Computed values

PBEsol run on TiN (titanium(III) nitride) in Immm, orthorhombic finished: lattice parameter a = 2.973 Å, lattice parameter b = 2.975 Å, cell length c = 4.207 Å, ρ = 5.523 g cm⁻³, mean nearest-neighbour (NN) spacing = 2.103 Å, mean separation ⟨d⟩ between titanium and its 6 closest neighbors = 2.103 Å [experiment: TiN (B1, Fm-3m): density = 5.39 g/cm³ (298 K, composition about TiN0.97)]
PBEsol run on Fe2Mn in I4/mmm, (001) surface, 5.3 Å film (remark: doubtful) finished: magnetic moment per atom = 0.89 μB/atom
PBE run on ZrTiO4 in I-4m2, (100) surface, 7.8 Å film finished: calculated lowest direct band-gap energy E_dir = 3.241 eV [experiment: bulk ZrTiO4 (alloy, Pbcn): band gap = 3.65 eV (diffuse reflectance at room temperature)]
PBE+D3(BJ) run on SbAsO4 in P21/m, monoclinic finished: mean electronic dielectric constant ε_∞ = 4.422, static refractive index n(0) averaged over directions = 2.103
LDA run on BeZnO2 (11-20) surface in P3m1, trigonal, 4.5 Å film finished: ionization energy = 6.53 eV
r2SCAN run on Fe3CoB2 in Fmm2, orthorhombic finished: calculated bandgap = 0.00 eV
PBE run on PbSiC2 in R3m, Sb substituting for Pb, under -1% of biaxial strain in the (0001) plane (on the ordered crystal's own axes), 1 in 7 finished: lattice parameter a = 3.384 Å, cell length c = 17.09 Å, average distance from the impurity site to the 4 nearest atoms = 2.129 Å, change in average atomic volume = 0.133 %
PBE run on HfWTe8 in P422, tetragonal finished: formation enthalpy = -0.24 eV/atom
PBE run on WZrSi2, (010) surface slab, about 10 Å thick (on the ordered crystal's own axes), with Ta for the outermost Zr finished: workfunction = 4.08 eV
HSEsol run on Bi3SbSeSTe4, sheet finished: calculated bandgap = 1.26 eV
LDA run on AlInO3 (11-20) surface in R3c, rhombohedral, 10.3 Å film finished: calculated lowest direct band-gap energy E_dir = 1.746 eV
PBEsol run on AuGaTe2 (11-20) surface in R3m, rhombohedral, 6.7 Å film finished: electron affinity χ = 4.74 eV
LDA run on ZrMoN2 in P-6m2, hexagonal finished: electronic DOS in a window of about ±0.4 eV centered on the Fermi energy = 0.423 states/eV per atom
LDA run on LaHg2 (11-20) surface in P6/mmm, hexagonal, 5.0 Å film finished: electronic DOS in a window of about ±0.2 eV centered on the Fermi energy = 1.295 states/eV per atom
PBE run on NaCl-type stannous selenide, substitutional Au impurity at the Sn site (AuSn), 1 in 16 finished: lattice parameter a = 6.062 Å, average distance from the impurity site to the 6 nearest atoms = 3.080 Å, change in average atomic volume = 1.423 %
r2SCAN run on ReRuB4 in P-6m2, hexagonal, neutral B vacancy (VB) (site 1 of 2), 24-atom cell, from the pure elements finished: ΔE_f = 2.37 eV
r²SCAN+D4 run on BiSb3Se3Te3 in Cm, monoclinic, free-standing 2D crystal, 1 layer finished: ionization energy = 5.18 eV
PBEsol run on In2GaAlSb4 in P3m1, trigonal (remark: without LO-TO splitting) finished: maximum zone-center phonon frequency (no LO-TO splitting) = 309 1/cm
PBEsol run on MnP-type nickel monogermanide finished: formation enthalpy = -0.38 eV/atom
PBEsol run on L11 NiCu (11-20) surface in R-3m, rhombohedral, 5.0 Å film finished: electronic DOS in a window of about ±0.2 eV centered on the Fermi energy = 1.234 states/eV per atom, electron spin polarization in an energy window around E_F = -66.43 %, maximum site-projected spin moment = 0.526 μ_B
PBE run on TiGaO3 in R3c, rhombohedral finished: formation enthalpy = -2.23 eV/atom
PET-OMat-S (machine-learned potential) run on HfO2 in P42/nmc, Zr substituting for Hf, 1 in 8 finished: substitution energy E_sub = 0.27 eV
PBE run on chalcopyrite CuGaSe2 in I-42d, Ag substituting for Cu, 1 in 8 (remark: doubtful: it includes the strain energy of another functional's geometry) finished: substitution energy E_sub = 0.20 eV
r²SCAN+rVV10 run on 1T-titanium(IV) selenide finished: electronic DOS in a window of about ±0.2 eV centered on the Fermi energy = 0.217 states/eV per atom, average Fermi velocity = 3.630 10⁵ m/s